Computed values

Compound; Symmetry; Case; experimental value; Method; Result
ZnRuMg; No. 38; -; -; PET-OMat-S (machine-learned potential); elastic Debye temperature 341.1 K
NbTiC; No. 156; SL with (m, n) = (3, 3); -; r2SCAN meta-GGA; volume 13.7 Å³/atom
Mo2AsP; No. 25; SL with (m, n) = (1, 1); -; GGA-PBEsol; formation energy -0.52 eV/atom
BaSrAu3Al4As; Pmm2; 1 + 1 superlattice; -; GGA-PBEsol; volume 21.5 Å³/atom
ZrGeO4; I41/amd; -; ZrGeO4 (I41/a): bulk modulus 238 GPa (high-pressure angle-dispersive powder X-ray diffraction); MACE-MPA-0 (machine-learned potential); bulk modulus 188 GPa
Ti6O; No. 162; -; -; GGA-PBEsol; formation energy -0.87 eV/atom
InAlSe2; No. 59; SL with (m, n) = (2, 2); -; HSE06 hybrid DFT; hole mass (harmonic mean over directions) 0.205 m_e
Cd2ScLaCs2S6; No. 12; SL with (m, n) = (1, 1); -; TPSS; "onset of strong absorption (10 per μm) 2.914 eV; reflectance at 589 nm 19.36 %; refractive index at 589 nm 2.571; extinction coefficient at 589 nm 0.000; refractive index at 193 nm 1.993; extinction coefficient at 193 nm 1.493"
Cr4NbHf; No. 216; -; -; HSE06 hybrid DFT; computed band gap 0.00 eV
GaAlPt2NiTi; No. 25; SL with (m, n) = (2, 2); -; HSE12; density of states within about 0.4 eV of the Fermi level 0.444 states/eV per atom
InBiV2O8; I-4; 1 + 1 superlattice; -; sX-LDA; computed band gap 2.59 eV
MoNbAs2; No. 7; SL with (m, n) = (2, 2); -; GGA-PBEsol; volume 16.5 Å³/atom